{"formula": "CaSrZr2O6", "sg": "P4/mmm", "xc": "PBEsol", "ρ_calc [g/cm3]": 4.832, "mean nearest-neighbour distance [Å]": 2.224, "cell length a [Å]": 4.117, "unit cell dimension c [Å]": 8.233, "average nearest-neighbor distance at the 6-coordinate Zr site [Å]": 2.059}
{"formula": "NaGaSSe", "sg": "P3m1", "xc": "PBE+D3(BJ)", "ρ_calc [g/cm3]": 3.332, "mean nearest-neighbour distance [Å]": 2.539, "cell length a [Å]": 3.730, "unit cell dimension c [Å]": 16.85, "d_avg (Na site to first-shell neighbours) [Å]": 2.760}
{"formula": "α-magnesium sulfate", "xc": "PBEsol", "ρ_calc [g/cm3]": 2.830, "mean nearest-neighbour distance [Å]": 1.566, "cell length a [Å]": 6.416, "cell parameter along the b axis [Å]": 7.185, "unit cell dimension c [Å]": 6.127, "average nearest-neighbor distance at the 8-coordinate Mg site [Å]": 2.324, "measured": "density 2.96 g/cm³ (orthorhombic), a = 5.175, b = 7.876, c = 6.495 Å (300 K, neutron powder diffraction, on the paper's own axes)"}
{"formula": "W2Ta2Se7Te", "sg": "P3m1", "xc": "PBE+D3(BJ)", "ρ_calc [g/cm3]": 9.248, "mean nearest-neighbour distance [Å]": 2.582, "cell length a [Å]": 3.379, "unit cell dimension c [Å]": 25.60, "average nearest-neighbor distance at the 6-coordinate Ta site [Å]": 2.586}
{"formula": "Fe2CuPt3Ni2", "sg": "Pmmm", "xc": "PBEsol", "remark": "not the ground state", "ρ_calc [g/cm3]": 14.22, "mean nearest-neighbour distance [Å]": 2.601, "cell length a [Å]": 3.724, "cell parameter along the b axis [Å]": 3.764, "unit cell dimension c [Å]": 7.312, "average nearest-neighbor distance at the 12-coordinate Cu site [Å]": 2.616}
{"formula": "V4MoN5", "sg": "R-3m", "xc": "PBE", "ρ_calc [g/cm3]": 6.790, "mean nearest-neighbour distance [Å]": 2.061, "cell length a [Å]": 2.926, "unit cell dimension c [Å]": 36.60, "average nearest-neighbor distance at the 6-coordinate V site [Å]": 2.062}
{"formula": "Mn2SnTiO6", "sg": "R3", "xc": "PBE", "ρ_calc [g/cm3]": 5.285, "mean nearest-neighbour distance [Å]": 2.009, "cell length a [Å]": 5.290, "unit cell dimension c [Å]": 14.49, "average nearest-neighbor distance at the 6-coordinate Sn site [Å]": 2.101}
{"formula": "MoCu", "sg": "P4/nmm", "xc": "r2SCAN", "ρ_calc [g/cm3]": 9.514, "mean nearest-neighbour distance [Å]": 2.566, "cell length a [Å]": 3.172, "unit cell dimension c [Å]": 5.534, "average nearest-neighbor distance at the 14-coordinate Mo site [Å]": 2.823}
{"formula": "GaIn2N3", "sg": "P3m1", "xc": "PBE", "ρ_calc [g/cm3]": 6.460, "mean nearest-neighbour distance [Å]": 2.070, "cell length a [Å]": 3.459, "unit cell dimension c [Å]": 16.94, "average nearest-neighbor distance at the 4-coordinate In site [Å]": 2.156}
{"formula": "HfNbN2", "sg": "P4/mmm", "xc": "PBEsol", "ρ_calc [g/cm3]": 11.39, "mean nearest-neighbour distance [Å]": 2.217, "cell length a [Å]": 3.135, "unit cell dimension c [Å]": 4.440, "average nearest-neighbor distance at the 6-coordinate Nb site [Å]": 2.218}
{"formula": "indium nitride (InN)", "xc": "PBE", "ρ_calc [g/cm3]": 6.647, "mean nearest-neighbour distance [Å]": 2.184, "cell length a [Å]": 3.583, "unit cell dimension c [Å]": 5.791, "average nearest-neighbor distance at the 4-coordinate In site [Å]": 2.187, "measured": "density 6.88 g/cm³ (wurtzite, 300 K), a = 3.533, c = 5.692 Å"}
{"formula": "InGaAlAs3", "sg": "P3m1", "xc": "PBEsol", "ρ_calc [g/cm3]": 4.918, "mean nearest-neighbour distance [Å]": 2.479, "cell length a [Å]": 4.110, "unit cell dimension c [Å]": 10.07, "average nearest-neighbor distance at the 4-coordinate As site [Å]": 2.519}
{"formula": "PbCdSSe", "sg": "P3m1", "xc": "PBE+D3(BJ)", "ρ_calc [g/cm3]": 6.224, "mean nearest-neighbour distance [Å]": 2.668, "cell length a [Å]": 4.140, "unit cell dimension c [Å]": 15.48, "d_avg (Cd site to first-shell neighbours) [Å]": 2.527}
{"formula": "TiLaO3", "sg": "R-3", "xc": "PBE", "ρ_calc [g/cm3]": 5.587, "mean nearest-neighbour distance [Å]": 2.125, "cell length a [Å]": 5.619, "unit cell dimension c [Å]": 15.31, "average nearest-neighbor distance at the 6-coordinate La site [Å]": 2.463}
{"formula": "Sr2NbPbO6", "sg": "P4/mmm", "xc": "PBE", "ρ_calc [g/cm3]": 6.248, "mean nearest-neighbour distance [Å]": 2.229, "cell length a [Å]": 4.216, "unit cell dimension c [Å]": 8.544, "average nearest-neighbor distance at the 6-coordinate Nb site [Å]": 2.047}
{"formula": "RuPtGeSi", "sg": "P21", "xc": "r2SCAN", "ρ_calc [g/cm3]": 11.73, "mean nearest-neighbour distance [Å]": 2.514, "cell length a [Å]": 4.829, "cell parameter along the b axis [Å]": 4.798, "unit cell dimension c [Å]": 4.849, "β angle of the conventional unit cell [deg]": 91.03}
{"formula": "CuMnSeTe", "sg": "R3m", "xc": "PBEsol", "remark": "not the ground state", "ρ_calc [g/cm3]": 7.124, "mean nearest-neighbour distance [Å]": 2.617, "cell length a [Å]": 3.753, "unit cell dimension c [Å]": 18.64, "average nearest-neighbor distance at the 6-coordinate Mn site [Å]": 2.681}
{"formula": "RuNiGe4", "sg": "R-3m", "xc": "PBEsol", "ρ_calc [g/cm3]": 7.827, "mean nearest-neighbour distance [Å]": 2.468, "cell length a [Å]": 4.054, "unit cell dimension c [Å]": 20.14, "average nearest-neighbor distance at the 10-coordinate Ge site [Å]": 2.726}
{"formula": "KLaHf2O6", "sg": "Amm2", "xc": "PBEsol", "ρ_calc [g/cm3]": 7.686, "mean nearest-neighbour distance [Å]": 2.176, "cell length a [Å]": 8.221, "cell parameter along the b axis [Å]": 5.746, "unit cell dimension c [Å]": 5.772, "average nearest-neighbor distance at the 6-coordinate Hf site [Å]": 2.056}
{"formula": "ScGe2BiO6", "sg": "Amm2", "xc": "r2SCAN", "ρ_calc [g/cm3]": 5.707, "mean nearest-neighbour distance [Å]": 1.984, "cell length a [Å]": 8.235, "cell parameter along the b axis [Å]": 5.980, "unit cell dimension c [Å]": 5.852, "average nearest-neighbor distance at the 3-coordinate Ge site [Å]": 1.999}
{"formula": "W2PtSi5", "sg": "P4/mmm", "xc": "PBEsol", "ρ_calc [g/cm3]": 10.44, "mean nearest-neighbour distance [Å]": 2.649, "cell length a [Å]": 3.921, "unit cell dimension c [Å]": 7.275, "average nearest-neighbor distance at the 12-coordinate Si site [Å]": 2.714}
{"formula": "aluminum tantalate (AlTaO4)", "sg": "Cmc2_1", "xc": "r2SCAN", "ρ_calc [g/cm3]": 6.334, "mean nearest-neighbour distance [Å]": 1.835, "cell length a [Å]": 3.605, "cell parameter along the b axis [Å]": 16.03, "unit cell dimension c [Å]": 4.935, "measured": "AlTaO4 (alumotantite, Pbcn): density 7.47 g/cm³"}
{"formula": "TaVMoO8", "sg": "P1", "case": "ordered, space group P1, 80% unlike pairs", "xc": "r2SCAN", "ρ_calc [g/cm3]": 5.162, "mean nearest-neighbour distance [Å]": 1.766, "cell length a [Å]": 5.413, "cell parameter along the b axis [Å]": 5.414, "unit cell dimension c [Å]": 10.20}
{"formula": "Re2SSeTe2", "sg": "P3m1", "xc": "r2SCAN+rVV10", "ρ_calc [g/cm3]": 9.365, "mean nearest-neighbour distance [Å]": 2.538, "cell length a [Å]": 3.341, "unit cell dimension c [Å]": 13.55, "average nearest-neighbor distance at the 6-coordinate Re site [Å]": 2.591}
{"formula": "PbSrNb2O6", "sg": "P4/mmm", "xc": "r2SCAN", "ρ_calc [g/cm3]": 7.216, "mean nearest-neighbour distance [Å]": 2.185, "cell length a [Å]": 4.043, "unit cell dimension c [Å]": 8.118, "average nearest-neighbor distance at the 6-coordinate Nb site [Å]": 2.024}
{"formula": "Hg2PbP2", "sg": "Cmcm", "xc": "PBEsol", "ρ_calc [g/cm3]": 9.599, "mean nearest-neighbour distance [Å]": 2.571, "cell length a [Å]": 3.229, "cell parameter along the b axis [Å]": 13.18, "unit cell dimension c [Å]": 10.90}
{"formula": "AuCu3-type YIn3", "sg": "Pm-3m", "xc": "PBE", "ρ_calc [g/cm3]": 7.151, "mean nearest-neighbour distance [Å]": 3.289, "cell length a [Å]": 4.651, "average nearest-neighbor distance at the 12-coordinate In site [Å]": 3.289, "measured": "a = 4.6 Å (diffraction)"}
{"formula": "TaV2RuCN3", "sg": "P3m1", "xc": "PBE", "ρ_calc [g/cm3]": 9.388, "mean nearest-neighbour distance [Å]": 2.104, "cell length a [Å]": 2.864, "unit cell dimension c [Å]": 10.90, "average nearest-neighbor distance at the 6-coordinate Ru site [Å]": 2.179}
{"formula": "MgHg4S4Se", "sg": "R3m", "xc": "PBEsol", "ρ_calc [g/cm3]": 6.712, "mean nearest-neighbour distance [Å]": 2.531, "cell length a [Å]": 4.170, "unit cell dimension c [Å]": 50.95, "average nearest-neighbor distance at the 4-coordinate Hg site [Å]": 2.571}
{"formula": "RhAl", "sg": "P3m1", "xc": "PBE", "ρ_calc [g/cm3]": 7.431, "mean nearest-neighbour distance [Å]": 2.531, "cell length a [Å]": 2.879, "unit cell dimension c [Å]": 16.17, "average nearest-neighbor distance at the 12-coordinate Rh site [Å]": 2.747, "measured": "RhAl (Pm-3m): density 8.1 g/cm³ (X-ray)"}
{"formula": "indium phosphide (InP)", "case": "biaxial ε_∥ = -1.2%, (110) plane", "xc": "PBE", "ρ_calc [g/cm3]": 4.678, "mean nearest-neighbour distance [Å]": 2.556, "shortest In–neighbor distance in the first coordination shell [Å]": 2.556, "maximum distance from In to its first-shell neighbors [Å]": 2.568, "ε_⊥ (normal to the (110) plane) [%]": 0.830, "measured": "unstrained InP (cubic -43m, F-43m): density 4787 kg/m³, or 4.787 g/cm³"}
{"formula": "Fe2CoPd", "sg": "P4/mmm", "xc": "PBEsol", "ρ_calc [g/cm3]": 9.496, "mean nearest-neighbour distance [Å]": 2.479, "cell length a [Å]": 2.694, "unit cell dimension c [Å]": 6.673, "average nearest-neighbor distance at the 14-coordinate Pd site [Å]": 2.761}